- AgRu₄MoNb₂ (P4/mmm, no. 123), -3% biaxial strain in the (001) plane: AM05 average DOS within approximately ±0.2 eV of the Fermi level 0.896 states/eV per atom, average in-plane normal stress (+ tensile, − compressive) -1.638 GPa
- AuCa₂N (Cmcm, no. 63): PBEsol volume 19 Å^3/atom [experiment: volume 19.89 Å³/atom (diffraction)]
- Nb4Ta3Mo2 (P-3m1): HSE06 ΔHf 0.0 eV atom⁻¹
- Ga₂CoTi (Cmcm, no. 63): PBEsol (remark: without LO-TO splitting) top zone-centre optical mode 304 cm-1
- Co₂Fe₃Mn₂ (Cm, no. 8): HSE12 average DOS within approximately ±0.2 eV of the Fermi level 0.218 states/eV per atom, near-EF spin polarization -15.66 %, maximum local spin moment 3.674 μ_B
- C6H6Ga2F2O4 (P-1): r2SCAN+D3(BJ) volume 10 Å^3/atom
- Pt₄FeMn₃ (P2/m, no. 10): r²SCAN magnetic moment per atom 2.1 μB per atom
- TaRuPb₂O₆ (P4/mmm, no. 123), +2% biaxial strain in the (110) plane, other dimensions held: r²SCAN average DOS within approximately ±0.2 eV of the Fermi level 0.218 states/eV per atom, near-EF spin polarization -95.63 %, maximum local spin moment 0.763 μ_B, energy relative to the unstrained structure 12.51 meV/atom, average in-plane normal stress (+ tensile, − compressive) 7.762 GPa
- MoVP₂ (P6₃/mmc, no. 194): LDA volume 13 Å^3/atom
- HgBa₂As₂ (Cmc2₁, no. 36), -1.6% biaxial strain in the (001) plane: M08-SO calculated minimum direct energy gap 1.772 eV
- ZnBa₃N₂O (P4/mmm, no. 123): r²SCAN electron effective mass 0.56 m0
- Ge₂CdBi₂ (I4/mmm, no. 139), on the lattice of Sn2CdBi2: PBEsol+SOC average DOS within approximately ±0.2 eV of the Fermi level 0.681 states/eV per atom